crystal & symmetry & system & theory & result & measured \\
\hline
CaPb2Te2Se & Immm & - & r²SCAN & average electron effective mass 0.22 mₑ & - \\
fluorite-type In₂Au & - & -1.5% uniaxial strain along [111] & SCAN+rVV10 & theoretical band gap 0.0 eV & unstrained In2Au (Fm-3m): band gap = 0 eV (a metal, no gap) \\